* NbP (I41md), at 2.5 GPa: MACE-MPA-0 (machine-learned potential) (remark: without LO-TO splitting) highest phonon wavenumber at q = 0 (without LO–TO splitting) 289 1/cm; vs experiment: NbP (non-centrosymmetric body-centred tetragonal (NbAs type), I41md) at ambient pressure: highest zone-centre phonon = 389.2 cm⁻¹ (single crystal, 300 K, polarized micro-Raman)
* trigonal BaSc2Si2O8 (P-3, #147): SevenNet-l3i5 (machine-learned potential) (remark: without LO-TO splitting) highest phonon wavenumber at q = 0 (without LO–TO splitting) 998 1/cm
* MnFe3 (Cmmm): MEAM (force field) (remark: without LO-TO splitting) highest phonon wavenumber at q = 0 (without LO–TO splitting) 247 1/cm
* Mg5ZnO6 (Cmmm): PBEsol (remark: without LO-TO splitting) highest phonon wavenumber at q = 0 (without LO–TO splitting) 562 1/cm
* tetragonal AgCuIn4 (I422, #97): PET-MAD-S 1.6 (machine-learned potential) (remark: without LO-TO splitting) highest phonon wavenumber at q = 0 (without LO–TO splitting) 174 1/cm
* tetragonal Pb2HfZrO6 (P4/mmm, #123), under an applied pressure of 5 GPa: SevenNet-0 (machine-learned potential) (remark: without LO-TO splitting) highest phonon wavenumber at q = 0 (without LO–TO splitting) 774 1/cm
* MnVO4 (Cmmm): MACE-MPA-0 (machine-learned potential) (remark: without LO-TO splitting) highest phonon wavenumber at q = 0 (without LO–TO splitting) 684 1/cm
* rhombohedral InGaS2 (R3m, #160): PET-OMAD-S+D3(BJ) (machine-learned potential) (remark: without LO-TO splitting) highest phonon wavenumber at q = 0 (without LO–TO splitting) 332 1/cm
* cubic SrTiO3 (Pm-3m, #221), +0.8% [111] uniaxial strain: PET-OMAD-S (machine-learned potential) (remark: without LO-TO splitting) highest phonon wavenumber at q = 0 (without LO–TO splitting) 521 1/cm; vs experiment: unstrained SrTiO3 (cubic perovskite, Pm-3m): highest zone-centre phonon = 546.1 cm⁻¹ (single crystal, 300 K, FTIR reflectivity)
* Ta2VN3 (P-6m2): PET-MAD-S 1.6 (machine-learned potential) (remark: without LO-TO splitting) highest phonon wavenumber at q = 0 (without LO–TO splitting) 839 1/cm
* rhombohedral MgSnN2 (R3m, #160), lattice fixed to that of MgGeN2: AM05 (remark: without LO-TO splitting) highest phonon wavenumber at q = 0 (without LO–TO splitting) 759 1/cm
* tetragonal ScBiO2Te (I4mm, #107), under biaxial strain of -1% in the (110) plane: PET-OMAD-S (machine-learned potential) (remark: without LO-TO splitting) highest phonon wavenumber at q = 0 (without LO–TO splitting) 479 1/cm
* monoclinic Mg2CdGe3O6 (Cm, #8): MACE-MPA-0 (machine-learned potential) (remark: without LO-TO splitting) highest phonon wavenumber at q = 0 (without LO–TO splitting) 668 1/cm
* tetragonal In2SbBi (P4mm, #99): PBE+D3(BJ) (remark: without LO-TO splitting) highest phonon wavenumber at q = 0 (without LO–TO splitting) 133 1/cm
* NiAs-type PtBi: PBEsol (remark: without LO-TO splitting) highest phonon wavenumber at q = 0 (without LO–TO splitting) 171 1/cm
* monoclinic AlPtCu2 (P2/m, #10): PBE (remark: without LO-TO splitting) highest phonon wavenumber at q = 0 (without LO–TO splitting) 310 1/cm
* cubic MgMnSc4Se8 (F-43m, #216): PET-OMat-S (machine-learned potential) (remark: without LO-TO splitting) highest phonon wavenumber at q = 0 (without LO–TO splitting) 285 1/cm
* rhombohedral SiGe (R3m, #160), under biaxial strain of -0.5% in the (0001) plane: r2SCAN (remark: without LO-TO splitting) highest phonon wavenumber at q = 0 (without LO–TO splitting) 475 1/cm; vs experiment: Si0.5Ge0.5 (diamond-type random alloy, Fd-3m): highest zone-centre phonon = 490 cm⁻¹ (film, 300 K, Raman scattering)
* orthorhombic GaVO4 (Cmmm, #65): PBEsol (remark: without LO-TO splitting) highest phonon wavenumber at q = 0 (without LO–TO splitting) 794 1/cm
* tetragonal Hf2PtNiGe2 (P-4m2, #115): PBE (remark: without LO-TO splitting) highest phonon wavenumber at q = 0 (without LO–TO splitting) 231 1/cm
* B11 TiAg (P4/nmm, #129): r2SCAN (remark: without LO-TO splitting) highest phonon wavenumber at q = 0 (without LO–TO splitting) 288 1/cm
* YGa2AlN4 (P2/m): LDA (remark: without LO-TO splitting) highest phonon wavenumber at q = 0 (without LO–TO splitting) 711 1/cm
* fluorite CdF2: RPBE (remark: without LO-TO splitting) highest phonon wavenumber at q = 0 (without LO–TO splitting) 272 1/cm; vs experiment: highest zone-centre phonon = 315 cm⁻¹ (300 K, Raman scattering)
* rhombohedral Pb2HfSnO6 (R3m, #160): SevenNet-l3i5 (machine-learned potential) (remark: without LO-TO splitting) highest phonon wavenumber at q = 0 (without LO–TO splitting) 749 1/cm
* orthorhombic ZrTi7N4 (Amm2, #38), [001] axis strained by -3%, remaining dimensions unchanged: PET-MAD-S 1.6 (machine-learned potential) (remark: without LO-TO splitting) highest phonon wavenumber at q = 0 (without LO–TO splitting) 711 1/cm
* full-Heusler VFe2Al, under biaxial strain of +2% in the (110) plane: SevenNet-l3i5 (machine-learned potential) (remark: without LO-TO splitting) highest phonon wavenumber at q = 0 (without LO–TO splitting) 358 1/cm
* 2H-GaSb, under biaxial strain of -3% in the (10-10) plane: PBE+D3(BJ) (remark: without LO-TO splitting) highest phonon wavenumber at q = 0 (without LO–TO splitting) 239 1/cm; vs experiment: unstrained GaSb (zinc blende, F-43m): highest zone-centre phonon = 225.6 cm⁻¹ (Raman scattering)
* InAl2BP4 (P3m1), +1.5% uniaxial strain along [0001], other dimensions held: PET-OMAD-S (machine-learned potential) (remark: without LO-TO splitting) highest phonon wavenumber at q = 0 (without LO–TO splitting) 659 1/cm
* cubic CoAl2O4 (Fd-3m, #227): LDA (remark: not the ground state; without LO-TO splitting) highest phonon wavenumber at q = 0 (without LO–TO splitting) 780 1/cm; vs experiment: highest zone-centre phonon = 755 cm⁻¹ (single crystal, Raman)
* cubic AlP, -1.5% [110] uniaxial strain: PET-OMat-S (machine-learned potential) (remark: without LO-TO splitting) highest phonon wavenumber at q = 0 (without LO–TO splitting) 433 1/cm; vs experiment: unstrained AlP (zincblende, F-43m): zone-centre TO phonon = 54.5 meV
* rock-salt NaI: MACE-MPA-0 (machine-learned potential) (remark: without LO-TO splitting) highest phonon wavenumber at q = 0 (without LO–TO splitting) 99 1/cm; vs experiment: NaI (Fm-3m): highest zone-centre phonon = 115 cm⁻¹ (film, far-infrared transmission)
* orthorhombic ZnSb (Pbca), -1% uniaxial strain along [100]: MACE-MPA-0+D3(BJ) (machine-learned potential) (remark: without LO-TO splitting) highest phonon wavenumber at q = 0 (without LO–TO splitting) 199 1/cm; vs experiment: unstrained ZnSb (orthorhombic, Pbca): highest zone-centre phonon = 195 cm⁻¹ (single crystal, infrared reflectivity)